Simulation summary

Within HSE06, CsTaCl6 (C2/m) is found to have a calculated band gap of 4.10 eV. trigonal BC$_2$Hf$_6$ (P$\bar{3}$1m, no. 162) (P$\bar{3}$1m atomic arrangement with 67% mixed pairs) was studied in PBEsol, where its calculated band gap equals 0.00 eV. tetragonal Bi$_2$Li$_2$O$_2$SSe (P4mm, no. 99) was studied in GW (G0W0@r2SCAN), where its calculated band gap equals 2.36 eV. In the lab, unstrained SeSn (orthorhombic Pnma layered) shows a band gap of 0.86 eV (300 K, earlier reports). Within r2SCAN, tetragonal SeSn (I4/m, no. 87) (+0.8% biaxial strain parallel to (001)) is found to have a calculated band gap of 1.38 eV.